formula; symmetry; case; theory; E_vac − E_F [eV]; expt.
L12 TiCo3; Pm-3m; (111) slab, 8.2 Å thick layer; PBEsol; 4.93; -
hcp ruthenium metal; -; (0001) slab, 6.4 Å thick layer; AM05; 4.98; work function = 5.4 eV ((0001) face)
RuNiSi2; P4/mmm; (110) slab, 4.1 Å thick layer; RPBE; 4.69; -
ZrPtGe2; Pmn2_1; (100) slab, 4.1 Å thick layer; PBE; 4.47; -
Te (tellurium); -; (001) slab, t ≈ 10 Å, outermost Te atoms replaced with S; PBE; 6.28; -
NiSi (nickel monosilicide); Pmmn; (010) slab, 9.8 Å thick layer; PBEsol; 4.99; NiSi (Pnma): work function = 4.82 eV
LaIrGe3; I4mm; (100) surface, 4.5 Å film; revPBE; 4.00; -
fcc copper; -; (110) slab, 6.3 Å thick layer; r²SCAN; 4.37; work function = 4.5 eV (single crystal, (110) face, angle-resolved photoemission)
PdPtGe2; Pmn21; (100) surface, 7.3 Å film; PBE; 4.62; -
CoPd; Pmmn; (100) slab, 7.9 Å thick layer; PBEsol; 4.60; -
HfPt2Se5Te; Cm; (010) surface, 5.6 Å film; r²SCAN; 5.16; -
TaWMo2Si8; Cmm2; (010) slab, 3.9 Å thick layer; PBE; 4.42; -